| formula | symmetry | system | functional | volume per atom [Å3/atom] | measured |
|---|---|---|---|---|---|
| InAlPSb | R3m | +1.2% uniaxial strain along [1-100] | MACE-MPA-0 (machine-learned potential) | 28 | - |
| orthorhombic antimony selenide | Pnma | +1% [001] uniaxial strain | rVV10 | 29 | unstrained Sb2Se3 (Pnma): volume = 27.09 Å³/atom (diffraction) |
| SrPb2SiCl2 | C2/m | - | LDA | 29 | - |
| ordered Cd0.5Zn0.5S0.875Se0.125 | P3m1 | - | PET-OMAD-S (machine-learned potential) | 22 | - |
| Ba2CaPbTe4 | P2/m | - | PET-OMat-S (machine-learned potential) | 39 | - |
| CaWO4 | I41/a | +1.5% uniaxial strain along [001] | PBEsol | 13 | unstrained CaWO4 (I41/a): volume = 13.02 Å³/atom (298 K, diffraction) |
| magnesium sulfide | P63mc | - | OFR2 | 22 | MgS (Fm-3m): volume = 17.61 Å³/atom (diffraction) |
| SrNb2Au2 | I4/mmm | - | LDA | 21 | - |
| wurtzite cadmium oxide | - | +2% [1-100] uniaxial strain | MACE-MPA-0 (machine-learned potential) | 17 | unstrained CdO (Fm-3m): volume = 12.95 Å³/atom (diffraction) |
| Rb5AuO2Te | P4/mmm | - | mBEEF | 35 | - |
| ScCu4Cd | F-43m | +2.4% biaxial strain in the (110) plane | optPBE-vdW | 15 | - |
| ordered La3Al0.5In0.5C | Fm-3m | - | SevenNet-0 (machine-learned potential) | 29 | - |
| Ca2MgO3 | P-3m1 | - | ωB97X | 13 | - |
| SnGeSi | C2/m | -2.4% biaxial strain parallel to (100) | BEEF-vdW | 26 | - |
| Ba2Bi2O2S3 | C2/m | - | PBEsol | 24 | - |
| B2 cobalt aluminide | Pm-3m | - | r²SCAN | 11 | - |
| CaScCuTe3 | Cmcm | - | r²SCAN | 27 | - |
| CoRh | Amm2 | - | MACE-MPA-0 (machine-learned potential) | 13 | - |
| Sc2AgAl | P4/mmm | - | AM05 | 19 | - |
| BeZn2CdSeTe3 | Pm | - | HSE06 | 27 | - |
| TiVO4 | Pnc2 | - | r²SCAN | 10 | - |
| BaPt2BAs | I4mm | - | HSE06 | 20 | - |
| Cs4TlCl5 | I4 | -2.4% uniaxial strain along [100] | LDA | 37 | - |
| ordered Hg0.5Zn0.5S0.5Se0.5 | P3m1 | +1% biaxial strain parallel to (0001) | optPBE-vdW | 26 | - |